Compound & Symmetry & System & observed & Theory & Result \\
\hline
CaSr$_{4}$O$_{5}$ & I4/m & - & - & hybrid DFT (HSE06) & theoretical E$_{g}$ (direct) 4.976 eV \\
B-ditantalum pentoxide & C2/c & +0.5% biaxial strain parallel to (001) & unstrained Ta2O5 (Amm2): band gap 4.0 eV (powder, diffuse reflectance) & hybrid DFT (HSE06) & theoretical E$_{g}$ (direct) 4.806 eV; E(ε) − E(0) 0.442 meV per atom; direction-averaged in-plane stress σ$_{ip}$ (positive for tension) 1.464 GPa \\